Computed values

RbNbBrCl$_5$ (space group P1) | r²SCAN+rVV10 | calculated band gap: 2.11 eV
SrMn2Sb2 (space group P-3m1) | r²SCAN+rVV10 | largest atomic moment: 4.24 μB | magnetisation: 0.00 T
KOH (space group P2$_1$/c) | HSE | calculated band gap: 5.48 eV
TlSH (space group P21/m) | r²SCAN | electronic permittivity by r2SCAN: 6.95
InF (space group Pbcm) | r²SCAN | density: 5.58 g/cm³ | cohesive energy: 3.48 eV/atom
TlMo$_3$Se$_3$ (space group P6$_3$/m) | r²SCAN | net magnetic moment: 0.00 μB/atom
PbBr$_2$ (space group Fm-3m) | HSE | calculated least direct gap: 3.91 eV; vs observed: PbBr2 (Pnma): band gap = 4.1 eV (8 K, two-photon excitation spectroscopy)
Cu$_6$W$_5$S$_{10}$I$_6$ (space group P1), gap: HSE06, wavelength: 589, thickness: 500 | r²SCAN+rVV10 with independent particles and HSE06's gap, where absorption reaches 1 per μm (remark: by direct transitions alone, 0.90 eV above the indirect gap) | photon energy at which absorption reaches 1 per μm: 2.46 eV
Li$_3$BO$_3$ (space group P6$_3$/m) | PBEsol, harmonic | lowest optical phonon at Γ (negative if imaginary) by PBEsol: 137 cm⁻¹ | highest phonon at Γ without the LO shift by PBEsol: 1286 cm⁻¹ | lowest phonon among the waves that double the cell (negative if imaginary) by PBEsol: 64 cm⁻¹ | most imaginary phonon (negative, or 0 if there is none) by PBEsol: 0 cm⁻¹ | top of the phonon spectrum by PBEsol: 1364 cm⁻¹ | mean phonon frequency by PBEsol: 509 cm⁻¹
Tl$_2$YSbS$_4$ (space group P2/m) | GGA-PBE | formation energy: -0.93 eV/atom
LiAl(CN2)2 (space group I-42d) | r²SCAN, of the electrons alone | birefringence: 0.462 | refractive index: 1.688
AgCdVO$_4$ (space group Cc) | r²SCAN | density: 5.66 g/cm³ | energy above competing phases: 34 meV/atom | cohesive energy: 4.58 eV/atom